According to DFT (r2SCAN), monoclinic WGa3N5 (space group Pc) (no spin) has an average volume per atom of 11 Å^3/atom.
At the DFT (r2SCAN) level, cubic SnAgSc (space group F-43m) (no spin) shows an average volume per atom of 23 Å^3/atom. Experiment gives SnAgSc (P-62m) a volume of 20.94 Å³/atom (293 K, diffraction).
According to r²SCAN+D4, monoclinic S (space group P2/c) has an average volume per atom of 25 Å^3/atom. Experiment gives S (Fddd) a volume of 25.78 Å³/atom (diffraction).
At the DFT (r2SCAN) level, trigonal W2ScN5 (space group P-3) shows an average volume per atom of 15 Å^3/atom.
At the DFT (r2SCAN) level, Ba21Bi8Br18 (space group Fm-3m) shows an average volume per atom of 48 Å^3/atom.
According to DFT (r2SCAN), hexagonal NiMo8Zr18Si (space group P-6m2) has an average volume per atom of 20 Å^3/atom.
According to r²SCAN+rVV10, trigonal InScPt2Te5 (space group P-3m1) has an average volume per atom of 26 Å^3/atom.
At the r²SCAN+rVV10 level, orthorhombic TiMnTe2 (space group Pbcn) shows an average volume per atom of 24 Å^3/atom.
At the DFT (r2SCAN) level, SrInRuO5 (space group P21/c) shows an average volume per atom of 13 Å^3/atom.
According to DFT (PBEsol), tetragonal NiNbC (space group P4/mmm) has an average volume per atom of 11 Å^3/atom.
According to HSEsol, orthorhombic ZnBa2Sb2 (space group Ibam) has an average volume per atom of 35 Å^3/atom. In the lab, it shows a volume of 35.37 Å³/atom (200 K, diffraction).
According to r²SCAN+U, monoclinic Co2GeO5 (space group C2) (no spin) has an average volume per atom of 11 Å^3/atom.
At the DFT (r2SCAN) level, rhombohedral Al4C3 (space group R-3m) shows an average volume per atom of 11 Å^3/atom. In the lab, it shows a volume of 11.42 Å³/atom (diffraction).
According to DFT (r2SCAN), hexagonal MoCa3O5 (space group P63/mmc) has an average volume per atom of 14 Å^3/atom.
At the DFT (r2SCAN) level, Ba2LaNb5O15 (space group P4/mbm) shows an average volume per atom of 14 Å^3/atom.
According to DFT (r2SCAN), monoclinic MoIn2O6 (space group C2/c) has an average volume per atom of 12 Å^3/atom.